## tetragonal KLiZnSe₂ (space group I4̄m2)
SOGGA results
compression modulus: 29 GPa

## Cu2ZnGeTe4 (space group I-42m), -4.5% uniaxial strain along [110]
DFT (r2SCAN) results
minimum optical phonon frequency ω_min at the Γ point (imaginary modes negative): 53.86 cm-1

## orthorhombic Nb₂Pd₃ (space group Immm), -1.5% uniaxial strain along [010]
OFR2 results
DOS near E_F (about ±0.2 eV): 0.720 states/eV per atom

## anatase TiO2 (space group I41/amd), +2% biaxial strain in the (100) plane
DFT-PBEsol results
minimum optical phonon frequency ω_min at the Γ point (imaginary modes negative): 99.65 cm-1
directionally averaged lattice thermal conductivity κ_L at 300 K: 7.550 W/mK
phonon thermal conductivity perpendicular to the c-axis at 300 K: 9.077 W/mK
phonon thermal conductivity along the c-axis at 300 K: 4.497 W/mK
directionally averaged lattice thermal conductivity at 300 K without isotope scattering: 7.568 W/mK
experiment: TiO2 (I41/amd): thermal conductivity 13.9 W/(m K) (film, 345 nm, in the basal plane, 295 K, beam-offset time-domain thermoreflectance), thermal conductivity 4.3 W/(m K) (film, 345 nm, along c, 295 K, time-domain thermoreflectance); TiO2 (anatase, I41/amd): thermal conductivity 5.7 W/(m K) (300 nm polycrystalline sputtered film, through-thickness, electrical conductivity below 3 S/m, pulsed light heating thermoreflectance)

## orthorhombic ordered Ba₀.₅Sr₀.₅O₂ (space group Cmmm), +1% biaxial strain in the (100) plane, other dimensions held
DFT (LDA) results
remark: without LO-TO splitting
top zone-centre optical mode: 948 cm-1

## monoclinic RbKAuAs (space group P2₁/m)
OFR2 results
calculated band-gap energy: 1.08 eV

## tetragonal LaZn₄Ag₂ (space group I4/mmm)
vdW-DF-C09 results
V/N: 17.2 Å^3/atom

## cubic MgYPdCu (space group F4̄3m)
DFT-PBEsol results
compression modulus: 87 GPa